## Re2WS2Se4 (Cm)
B3LYP results
computed band gap: 1.10 eV

## Sc2CS (I-42d)
LDA results
hole mass (harmonic mean over directions): 0.382 m_e

## Zr2Pt2AlSb (I-42d)
r²SCAN+rVV10 results
remark: doubtful
mean electron mass: 0.89 m_e

## CoZn3N (P4/mmm)
SCAN+rVV10 results
energy of formation: 0.28 eV/atom

## WInAlO6 (P312)
LDA results
shear modulus (Hill average): 134.0 GPa
Young's modulus (Hill average): 340.0 GPa
highest zone-centre vibration of the computed cell: 851.9 cm⁻¹
energy of mixing from Al2WO6 and In2WO6 in the P-31m structure: 32.15 meV/atom
Poisson's ratio (Hill average): 0.269
longitudinal speed of sound in a polycrystal: 7.500 km/s

## zincblende beryllium selenide (F-43m), (110)-plane biaxial strain: +0.8%
r²SCAN results
density: 4.184 g/cm³
mean distance to the nearest neighbour: 2.241 Å
shortest distance from Se to its first shell of neighbours: 2.241 Å
longest distance from Se to its first shell of neighbours: 2.252 Å
strain normal to the (110) plane: -0.358 %
experiment: unstrained BeSe (sphalerite, F-43m): density 4.315 g/cm³

## PbGe3O8 (P2/m), in the SnGe3O8 lattice
HSE06 results
computed smallest direct gap: 2.547 eV

## VSnS3Se (P3m1)
HSE06+D3(BJ) results
volume: 19.4 Å³/atom

## Hf2N2Se (P-3m1)
AM05 results
volume: 14.7 Å³/atom

## Pb3Zn2STe4 (Cm)
vdW-DF3-opt1 results
hole mass (harmonic mean over directions): 0.643 m_e

## MoTa3Si2C2 (P3m1)
MACE-MPA-0 (machine-learned potential) results
shear modulus (Hill average): 112.8 GPa
Young's modulus (Hill average): 289.7 GPa
elastic constant C11: 349.4 GPa
elastic constant C12: 139.2 GPa
elastic constant C13: 178.9 GPa
elastic constant C33: 328.6 GPa

## AuFeSr2O6 (R-3)
r²SCAN+SOC results
remark: not the ground state
density of states within about 0.2 eV of the Fermi level: 0.203 states/eV per atom
largest spin moment on one atom: 3.252 μB
largest orbital moment on one atom, in size: 0.062 μB

## RhNaK2I4Br2 (C2/m)
r²SCAN results
volume: 37.8 Å³/atom

## LaGeAl (P-6m2)
HSE06 results
volume: 23.4 Å³/atom
experiment: LaGeAl (I41md): volume 23.23 Å³/atom (diffraction)

## cesium graphite (P6/mmm)
PBEsol results
phonon-limited resistivity at 300 K: 16.8 μΩ cm

## KCsO2Cl (Cm)
r²SCAN results
highest zone-centre vibration of the computed cell: 1199 cm⁻¹

## SnIn2ZnN4 (Pmm2)
PET-OMat-S (machine-learned potential) results
volume: 15.1 Å³/atom

## ordered Ba0.5Sr0.5Ca2LaNi (I4/mmm)
HSE06 results
computed band gap: 0.00 eV

## lanthanum niobate (P2_1/c)
PBEsol0 results
computed band gap: 4.25 eV
experiment: LaNbO4 (monoclinic fergusonite, C2/c): band gap 4.35 eV (powder, UV-vis diffuse reflectance)

## Al3BP3As (Pmm2), (001)-plane biaxial strain: -1.5%
mBEEF results
computed band gap: 0.98 eV

## V2GeN (P6_3/mmc), in the Ti2GeN lattice
r²SCAN results
lowest optical phonon at the zone centre (negative if imaginary): 56.60 cm⁻¹

## ordered Zr2PSe1.5S0.5 (Pm)
rVV10 results
lowest optical phonon at the zone centre (negative if imaginary): 86.60 cm⁻¹

## AuCuRb2C4 (Pmmm)
HSE06 results
volume: 27.0 Å³/atom

## ordered Mg0.2Zn0.8Se0.6Te0.4 (R3m)
r²SCAN+rVV10 results
hole mass (harmonic mean over directions): 0.369 m_e

## ordered Mg0.5Cd0.5Se (P-4m2)
HSE06 results
computed smallest direct gap: 2.473 eV

## Ca3Al3Si2TaO14 (P321)
r²SCAN+rVV10 results
remark: doubtful: it includes the strain energy of another functional's geometry
energy of formation: -3.39 eV/atom

## CuIr2Ta (P4/mmm)
r²SCAN results
computed band gap: 0.00 eV

## TiZrHfTe5S (P1)
r²SCAN+D3(BJ) results
volume: 28.6 Å³/atom

## Co7Ir (Fm-3m)
rMS-RPBEl results
energy of formation: -0.02 eV/atom

## Bi2Pt2Pd (R-3m), (0001)-plane biaxial strain: -2%
r²SCAN results
density of states within about 0.2 eV of the Fermi level: 0.414 states/eV per atom
energy relative to the unstrained cell: 8.747 meV/atom
mean in-plane stress, positive in tension: -3.103 GPa

## SiGe7 (P-4m2)
PET-OMAD-S (machine-learned potential) results
lowest optical phonon at the zone centre (negative if imaginary): 67.65 cm⁻¹

## ordered GaP0.25As0.5Sb0.25 (Pmm2)
PBEsol results
bulk modulus: 67 GPa